SrCuSeF (space group P4/nmm) was studied in hybrid DFT (HSE06), where its calculated minimum direct energy gap equals 2.510 eV and its median ħω of optical transitions equals 7.099 eV. Experiment gives SrCuSeF (P4/nmm) a band gap of 2.8 eV (film, UV-vis-NIR optical transmission).

Within mBEEF, BaSnO3 (space group R-3) is found to have a calculated minimum direct energy gap of 3.915 eV. Experimentally, BaSnO3 (cubic perovskite, Pm-3m) has a smallest direct gap of 3.57 eV (single crystal, 300 K, STEM-EELS).